Computed values

Co$_4$MnSb$_2$SnZr$_2$ (space group P3m1); DFT-r2SCAN; K$_0$: 147 GPa
hafnium tantalum boride HfTa$_3$B$_8$ (space group P6/mmm); DFT-r2SCAN; ΔH$_f$: -0.8 eV atom⁻¹
Cu$_7$Na$_{14}$O$_{28}$Sn$_2$Ti$_5$ (space group C2/m); r2SCAN+U, with HSE06's ε∞; total (electronic + ionic) dielectric constant: 22
As$_8$Cd$_3$MgSi$_4$ (space group P1); HSEsol; cell volume per atom: 23 Å^3/atom
CuTiO3 (space group Cm); r2SCAN+U; cell volume per atom: 10 Å^3/atom
AlSbSe$_3$ (space group Cmc2$_1$); at 0 K, r2SCAN+rVV10; max. clamped EO coefficient r$_{ij}$: 6.06 pm/V; maximum clamped electro-optic figure of merit n³r: 124.5 pm/V; clamped n³r/ε in the optimal direction (ε parallel to the applied field): 11.65 pm/V
cobalt aluminum silicide Co$_2$AlSi$_2$ (space group P-3m1); DFT-r2SCAN; resistivity–mean free path product: 14.2 10⁻¹⁶ Ω m²; resistivity × electron MFP, best axis: 12.0 10⁻¹⁶ Ω m²; ρ$_{0λ}$ along the worst transport axis: 22.0 10⁻¹⁶ Ω m²; transport spin polarisation P$_t$ (negative for minority spin): 0.00 %
Mo3Te3I (space group R-3); DFT-r2SCAN; theoretical density: 6.97 g/cm^3; formation energy with respect to competing phases: -6 meV/atom; cohesive energy (E$_{coh}$): 3.90 eV atom⁻¹; density of states at the Fermi energy: 0.41 per eV per atom
tin arsenide SnAs$_2$ (space group Pnma), temperature: 300; DFT-HSE06 (remark: k-mesh untested); lattice thermal conductivity along the most conductive direction at 300 K from the Boltzmann transport equation with HSE06: 16.62 W/mK; direction-averaged LTC in the isotopically pure limit at 300 K (phonon BTE at the HSE06 level): 7.70 W/mK; BTE-calculated a-axis lattice thermal conductivity κ$_L$ at T = 300 K at the HSE06 level: 3.44 W/mK; κ$_{lat}$ along the b axis at 300 K from the phonon Boltzmann equation in HSE06: 16.62 W/mK; HSE06 lattice thermal conductivity κ$_{lat}$ in the c direction at 300 K from the phonon Boltzmann equation: 2.26 W/mK
C$_4$GeSi$_3$ (space group Pmn2$_1$); DFT-HSE06; calculated energy band gap: 3.2 eV
thallium magnesium niobium oxide Tl$_4$MgNb$_2$O$_8$ (space group C2/m); an independent-particle absorption spectrum (r2SCAN, shifted to HSE06's gap); calculated offset of the absorption edge above E$_g$: 0.33 eV; birefringence at a wavelength of 589 nm: 0.025; 589 nm refractive index: 2.19
silica (space group R-3c); DFT-HSE06; calculated minimum direct band gap: 7.85 eV [lab value: SiO2 (P42/mnm): optical gap = 8.75 eV (single crystal, 290 K, optical absorption threshold)]